Computed values

LDA predicts that PtNi3Ge2Si2 in Pm has an atomic volume of 13 Å^3/atom.

PET-MAD-S 1.6+D3(BJ) (machine-learned potential) predicts that rhombohedral SnSi6C7 in R3m, #160 (-2.4% uniaxial strain parallel to [0001]) has an atomic volume of 11 Å^3/atom.

r²SCAN gives rhombohedral ordered In2S1.5Se1.5 in R32, #155 (-3.6% equibiaxial strain in (10-10)) a calculated smallest valence-to-conduction band gap at the same k-point of 0.623 eV.

PBE predicts that a nanosheet of MoSSe (uniaxial strain εxx = +2.4%, x ∥ shortest lattice vector) has a lowest optical phonon frequency at Γ (imaginary shown as negative) of 197.2 1/cm.

r²SCAN predicts that SrCaHfTiO6 in F-43m has an atomic volume of 13 Å^3/atom.

PBEsol gives tetragonal Zn6K2O7 in P42/mnm, #136 (-2.4% equibiaxial strain in (001)) an atomic volume of 13 Å^3/atom. Measurements on unstrained Zn6K2O7 (P42nm) find a volume of 13.20 Å³/atom (diffraction).

PBEsol gives trigonal BiCs3SbBr9 in P3m1, #156 (strained +1.12% in shear between [11-20] and [1-100]) a me* of 0.36 mₑ.

PW91 gives tetragonal Ta2La3N3O4 in I-4m2, #119 (-0.75% uniaxial strain parallel to [110]) an average DOS within approximately ±0.4 eV of the Fermi level of 0.262 states/eV per atom.